Computed values

* Mg1 O3 Zn2 in P63mc: SevenNet-l3i5 (machine-learned potential) formation enthalpy -1.84 eV per atom
* ScInAlN3 in I4mm: rSCAN (remark: doubtful: it includes the strain energy of another functional's geometry) formation enthalpy -1.06 eV per atom
* C2 Ge1 Pb3 in P3m1: MACE-MPA-0 (machine-learned potential) formation enthalpy 1.11 eV per atom
* Cd2 Cu1 Ge1 O4 in Cm: PBEsol formation enthalpy -0.90 eV per atom
* Be2 Cd1 N2 in P-3m1: PET-MAD-S 1.6 (machine-learned potential) formation enthalpy -0.58 eV per atom
* Pb4 Sn3 Te7 in C2/m: MACE-MPA-0 (machine-learned potential) formation enthalpy -0.38 eV per atom
* ThCr2Si2-type BaCo2As2 in I4/mmm, ferromagnetic: LDA (remark: doubtful: it includes the strain energy of another functional's geometry) formation enthalpy -0.66 eV per atom
* C2 Ge2 Pb1 Si3 in P3m1: PET-MAD-S 1.6 (machine-learned potential) formation enthalpy 0.26 eV per atom
* Ag1 Pt1 Ru3 in R3m: LDA formation enthalpy 0.22 eV per atom
* Ge2 La1 O6 Ta1 in P4/mmm: MACE-MPA-0 (machine-learned potential) formation enthalpy -1.72 eV per atom
* As1 Ga1 In1 N1 in R3m: r2SCAN formation enthalpy -0.23 eV per atom
* Sr2TiPbO6 in I4/m: r2SCAN (remark: doubtful: it includes the strain energy of another functional's geometry) formation enthalpy -2.69 eV per atom
* D023 ZrAl3 in I4/mmm: PBE (remark: doubtful: it includes the strain energy of another functional's geometry) formation enthalpy -0.50 eV per atom [experimental value: formation enthalpy = -196 kJ/mol, or -0.5079 eV/atom (Knudsen effusion)]
* HgSnSe2 in R-3m: PBE formation enthalpy -0.25 eV per atom
* Nb1 Zn2 Zr1 in Amm2: PBEsol (remark: doubtful: it includes the strain energy of another functional's geometry) formation enthalpy -0.03 eV per atom
* Al4 Co2 Ni1 Pt1 in P4/mmm: MACE-MPA-0 (machine-learned potential) formation enthalpy -0.70 eV per atom
* Cu2 Ge1 Mn2 Sb1 in Pmm2: PBEsol formation enthalpy 0.09 eV per atom
* Au4V2O7 in P-3m1: r2SCAN formation enthalpy -0.90 eV per atom
* Ba1 Hf1 O6 Ru1 Sr1 in F-43m: PBE formation enthalpy -2.60 eV per atom
* alpha-cristobalite SiO2 in P43212: RPBE (remark: doubtful: it includes the strain energy of another functional's geometry) formation enthalpy -2.66 eV per atom [experimental value: formation enthalpy = -909 kJ/mol, or -3.14 eV/atom (α-cristobalite, 298 K)]
* C2 Si1 W1 in P3m1, P3m1 atomic arrangement with 12% mixed pairs: PBEsol formation enthalpy 0.19 eV per atom
* Nb1 Si4 Ti1 in Amm2: r2SCAN (remark: doubtful: it includes the strain energy of another functional's geometry) formation enthalpy -0.45 eV per atom
* Ir1 O6 V3 in R3m: PBE formation enthalpy -1.55 eV per atom
* Al1 La1 O6 Sc2 in P4/mmm: SevenNet-0 (machine-learned potential) formation enthalpy -2.56 eV per atom